Computed values

La3ScO in Pm-3m | PET-OMAD-S (machine-learned potential) | bulk modulus B 54 GPa
Al₂Ta₃Zr in Fmm2 | r²SCAN | ΔEf -0.2 eV atom⁻¹
InSbSeTe₂ in C2/m, on the lattice of BiSbSeTe2 | rVV10 | lowest zone-center optical phonon frequency (negative if imaginary) 34.41 cm-1
SnAu₂Sc in I4/mmm | PBEsol (remark: without LO-TO splitting) | highest phonon wavenumber at q = 0 (without LO–TO splitting) 170 cm-1
Zn₂Ca₂Sr in Cmmm | PBEsol | volume per atom 30 A^3/atom
L12 CrPd3 in Pm-3m | rSCAN (remark: not the ground state) | magnetic moment per atom 0.8 μ_B/atom
ferroelectric NbLiO₃, -1% biaxial strain in the (0001) plane | r²SCAN | a 5.086 Å | lattice constant c 13.97 Å | density ρ 4.708 g/cm^3 | avg. NN distance rNN 1.905 Å | min. O–1NN distance 1.876 Å | largest O–ligand distance in the first coordination shell 2.227 Å; vs measured: unstrained NbLiO3 (ferroelectric, R3c): a = 5.15, c = 13.863 Å (single crystal, 298 K); unstrained NbLiO3 (trigonal 3m, R3c): density = 4.64 g/cm³ (single crystal)
Zn₃CdS₄ in Amm2, +0.8% biaxial strain in the (001) plane | B3LYP | calculated Eg^dir 3.107 eV; vs measured: Cd0.25Zn0.75S (alloy, P63mc): band gap = 3.2 eV (film, optical absorption)
Cs5CuO2Te in P4/mmm, at 1.5 GPa | r²SCAN+D3(BJ)-ATM (remark: doubtful) | static k value 9
CuBiSeO in P4/nmm, at 12 GPa | HSE06 | calculated Eg^dir 1.956 eV
α-GaN | r²SCAN | volume per atom 11 A^3/atom; vs measured: volume = 11.52 Å³/atom (diffraction)
Be₄TeS₃ in Pm | LDA (remark: doubtful: it includes the strain energy of another functional's geometry) | mixing enthalpy with respect to R3̄m BeTe and R3̄m BeS 42.34 meV per atom
NiLaO₄ in P1̄, +2% uniaxial strain along [001] | HISS | magnetic moment per atom 0.2 μ_B/atom
AgLi₃SrBa₃As₄ in Cm | PBEsol | ΔEf -1.0 eV atom⁻¹
Ti3Pt in Pm-3n, at 4.5 GPa | mBEEF | calculated bandgap 0.0 eV; vs measured: Ti3Pt (Pm-3n) at ambient pressure: band gap = 0 eV (a metal, no gap)
ZnRh2Pt in I4/mmm | LDA | mean magnitude of the group velocity on the Fermi surface 1.931 10⁵ m/s